Calculated properties

- AsS (C2/c): r2SCAN meta-GGA computed VBM–CBM gap 1.6 eV; vs experiment: AsS (P21/c): band gap 2.4 eV (single crystal, photoconductivity threshold)
- GeBiSbS₄, two-dimensional crystal: optB88-vdW E_vac − E_CBM 5.0 eV
- Hf₄ZrS₉Te (P3m1): r2SCAN+D3(BJ) DOS near EF (about ±0.4 eV) 0.170 states/eV per atom
- Sr2Bi2O7 (C2/m), on the lattice of Ba2Bi2O7: HSE06 hybrid DFT computed VBM–CBM gap 2.3 eV